Calculated properties

Compound  Symmetry  Case  Theory  Result  measured
Ti6MoCo5  Immm  -  GGA-PBEsol  cell length a 4.189 Å; unit-cell parameter b 5.964 Å; length of lattice vector c 12.56 Å  -
Ba3SeF3  R-3  As substituting for Se, 1 in 4  r²SCAN  cell length a 7.759 Å; length of lattice vector c 22.55 Å; ⟨d⟩ from the doped site to its 6 NNs 3.218 Å; per-atom volume change ΔV/V0 0.368 %  -
Ba₄Sc₃O₁₀  I4/mmm, tetragonal  point defect Sr(Ba) (12-fold site), 1 in every 8 substituted  r²SCAN  cell length a 4.161 Å; length of lattice vector c 29.95 Å; ⟨d⟩ from the doped site to its 12 NNs 2.913 Å; per-atom volume change ΔV/V0 -0.777 %  -
La₂NiGa₈  Cmmm, orthorhombic  point defect Sc(La), 1 in every 6 substituted  GGA-PBEsol  cell length a 6.059 Å; unit-cell parameter b 6.057 Å; length of lattice vector c 11.26 Å; ⟨d⟩ from the doped site to its 13 NNs 2.973 Å; per-atom volume change ΔV/V0 -2.604 %  -
boron monoselenide (BSe)  Fmm2, orthorhombic  -  HSE06+D3  cell length a 3.219 Å; unit-cell parameter b 14.79 Å; length of lattice vector c 5.571 Å; D_calc 4.498 g cm⁻³; mean nearest-neighbour distance 1.893 Å; mean layer spacing 7.393 Å  -
HfSn₃S₃Se₅  P3m1, trigonal  point defect Bi(Sn) (site 1 of 3), 1 in every 9 substituted  r2SCAN+D3(BJ)  cell length a 3.765 Å; length of lattice vector c 24.54 Å; ⟨d⟩ from the doped site to its 6 NNs 2.783 Å; per-atom volume change ΔV/V0 1.062 %  -
MnFe₃Ni₈  F222, orthorhombic  -  r²SCAN  cell length a 4.978 Å; unit-cell parameter b 7.162 Å; length of lattice vector c 14.99 Å  -
GeSi₆  I4₁/amd, tetragonal  -  r²SCAN  cell length a 3.873 Å; length of lattice vector c 38.24 Å  -
Ba₂S  P4/nmm, tetragonal  point defect P(S), 1 in every 8 substituted  r²SCAN  cell length a 4.576 Å; length of lattice vector c 12.86 Å; ⟨d⟩ from the doped site to its 6 NNs 3.183 Å; per-atom volume change ΔV/V0 1.361 %  -
Tl₆SI₄  P4/mnc, tetragonal  -  r²SCAN  cell length a 9.314 Å; length of lattice vector c 9.850 Å  a = 9.176, c = 9.588 Å (293 K, diffraction)
sodium yttrium pyrophosphate (NaYP₂O₇)  P2₁, monoclinic  -  GGA-PBEsol  cell length a 7.064 Å; unit-cell parameter b 5.367 Å; length of lattice vector c 8.693 Å  -
ZrCoNiZn  F4̄3m, cubic  -  r²SCAN  cell length a 6.018 Å; D_calc 8.356 g cm⁻³; mean nearest-neighbour distance 2.606 Å; average distance d_avg from Zr to the 8 nearest atoms 2.606 Å  -
HfV2O7  Pa-3  H substituting for O (next to 2 V), 1 in 28  r²SCAN  cell length a 8.902 Å; ⟨d⟩ from the doped site to its 2 NNs 1.808 Å; per-atom volume change ΔV/V0 1.001 %  -
Sc2Se3  Fddd  Te substituting for Se (site 1 of 2), 1 in 24  r²SCAN  cell length a 7.737 Å; unit-cell parameter b 10.99 Å; length of lattice vector c 23.14 Å; ⟨d⟩ from the doped site to its 4 NNs 2.874 Å; per-atom volume change ΔV/V0 1.052 %  -
Ba₂ZnAl  R3m, rhombohedral  -  r²SCAN  cell length a 4.546 Å; length of lattice vector c 27.58 Å; D_calc 3.704 g cm⁻³; mean nearest-neighbour distance 3.079 Å; minimum atomic pair distance r_min 2.625 Å  -
InBiO₂  R3̄m, rhombohedral  point defect Pb(In), 1 in every 7 substituted  r²SCAN  cell length a 3.385 Å; length of lattice vector c 20.71 Å; ⟨d⟩ from the doped site to its 6 NNs 2.468 Å; per-atom volume change ΔV/V0 1.919 %  -
orthorhombic Cu2GeSe3  Imm2  Pb substituting for Ge, 1 in 5  r²SCAN  cell length a 4.022 Å; unit-cell parameter b 11.85 Å; length of lattice vector c 5.565 Å; ⟨d⟩ from the doped site to its 4 NNs 2.750 Å; per-atom volume change ΔV/V0 2.487 %  -
InGaBAs₃  P1, triclinic  point defect Zn(Ga) (site 2 of 2), 1 in every 4 substituted  r²SCAN  cell length a 3.785 Å; unit-cell parameter b 6.880 Å; length of lattice vector c 10.31 Å; ⟨d⟩ from the doped site to its 4 NNs 2.420 Å; per-atom volume change ΔV/V0 -1.132 %  -
CdZn5SeTe5  Cm  -  GGA-PBEsol  cell length a 15.97 Å; unit-cell parameter b 4.280 Å; length of lattice vector c 10.20 Å  -
Sb₂Se₂Te  R3m, rhombohedral  point defect Si(Te), 25% Si-doped  r2SCAN+D3(BJ)  cell length a 4.068 Å; length of lattice vector c 29.04 Å; ⟨d⟩ from the doped site to its 3 NNs 2.658 Å; per-atom volume change ΔV/V0 -3.813 %  -
Rh2In3  -  (0001) film, about 11 Å thick  GGA-PBEsol  cell length a 4.465 Å; mean nearest-neighbour distance 2.716 Å; thickness between the outermost atoms 9.293 Å  -
Y₈C₃NSe₄  R3̄m, rhombohedral  point defect Te(Se) (site 1 of 2), 1 in every 8 substituted  r²SCAN  cell length a 7.514 Å; length of lattice vector c 19.74 Å; ⟨d⟩ from the doped site to its 6 NNs 2.990 Å; per-atom volume change ΔV/V0 1.441 %  -
ordered Ga₀.₇₅Al₀.₂₅P₀.₅Sb₀.₅  C2, monoclinic  -  r²SCAN  cell length a 12.89 Å; unit-cell parameter b 5.805 Å; length of lattice vector c 5.802 Å  -
ZrNi₂Al₅  I4/mmm, tetragonal  -  r²SCAN  cell length a 3.997 Å; length of lattice vector c 14.49 Å  a = 4.01 Å (tetragonal)
SrZrAs₂O₈  C2/m, monoclinic  point defect Sn(As), 1 in every 6 substituted  GGA-PBEsol  cell length a 8.641 Å; unit-cell parameter b 5.672 Å; length of lattice vector c 7.441 Å; ⟨d⟩ from the doped site to its 4 NNs 1.952 Å; per-atom volume change ΔV/V0 1.515 %  -
Co₁₃Au₂Ni₁₂  I4/mmm, tetragonal  large pair separation  r²SCAN  cell length a 7.495 Å; length of lattice vector c 10.73 Å; d_min(Au–Au) 3.524 Å  -
SrAgO₂  P4/mmm, tetragonal  -  r²SCAN  cell length a 4.198 Å; length of lattice vector c 3.361 Å  -
Ba₂Au₃CuAs₄  C222, orthorhombic  point defect Sb(As) (site 3 of 3), 1 in every 12 substituted  GGA-PBEsol  cell length a 6.506 Å; unit-cell parameter b 6.527 Å; length of lattice vector c 10.39 Å; ⟨d⟩ from the doped site to its 5 NNs 2.786 Å; per-atom volume change ΔV/V0 1.401 %  -
strontium dialuminate (SrAl₄O₇)  C2/c, monoclinic  -  HSE  cell length a 13.08 Å; unit-cell parameter b 9.032 Å; length of lattice vector c 5.547 Å; β angle of the conventional unit cell 106.3 deg  a = 13.039, b = 9.011, c = 5.536 Å (crystal structure refinement, on the paper's own axes)
VPtSe₄  -  two-dimensional structure  r²SCAN  cell length a 3.604 Å; unit-cell parameter b 5.928 Å; thickness between the outermost atoms 3.300 Å  -
michenerite (PdBiTe)  -  -  r²SCAN  cell length a 6.725 Å; D_calc 9.673 g cm⁻³; mean nearest-neighbour distance 2.777 Å; minimum atomic pair distance r_min 2.766 Å  a = 6.651 Å (michenerite), density 10 g/cm³ (michenerite)
FeGe2  I4/mcm  Li substituting for Fe, 1 in 8  r²SCAN  cell length a 5.924 Å; length of lattice vector c 4.958 Å; ⟨d⟩ from the doped site to its 10 NNs 2.614 Å; per-atom volume change ΔV/V0 0.925 %  -